DFT results

## Hf3ZrC4 (space group Pm-3m), on the lattice of Hf3TaC4
WC results
calculated band gap: 0.00 eV

## Hf1 O4 Si1 (space group I4̄m2)
DFT (PBE) results
calculated band gap: 4.25 eV
observed: Hf1 O4 Si1 (amorphous): band gap = 6.0 eV

## Hf1 Se4 Ti1 (space group P3̄m1)
optB88-vdW results
calculated band gap: 0.00 eV

## hexagonal Lu₂O₃
r2SCAN meta-GGA results
calculated band gap: 4.32 eV
observed: Lu2O3 (Ia-3): band gap = 5.5 eV

## In3 Pd3 Sn2 (space group R3m), pressurized to 4 GPa
DFT (PBE) results
calculated band gap: 0.00 eV

## Ba1 F1 P1 Zn1 (space group P4/nmm)
HSE06@PBE results
calculated band gap: 1.19 eV

## ε-Ti₂N (space group P4₂/mnm), -2.4% biaxial strain in (001), no Poisson relaxation
DFT (PBE) results
calculated band gap: 0.00 eV

## InGa3Se3S (space group P3m1), -2.4% biaxial strain in the (0001) plane
r2SCAN+D3(BJ) results
calculated band gap: 1.66 eV

## C1 Ge2 Pb1 (space group P3m1)
DFT (PBE) results
calculated band gap: 0.00 eV

## ceria (CeO₂)
HSE06 hybrid DFT results
calculated band gap: 3.64 eV
observed: band gap = 3.25 eV (fluorite, powder, diffuse reflectance)

## S1 Te1 W1 (space group R3m), (0001) in-plane biaxial strain of +1%
PBE+D3(BJ) results
calculated band gap: 0.50 eV

## Cu (space group Fm-3m), +1% biaxial strain in the (001) plane
DFT (PBEsol) results
calculated band gap: 0.00 eV
observed: unstrained Cu (Fm-3m): band gap = 0 eV (a metal, no gap)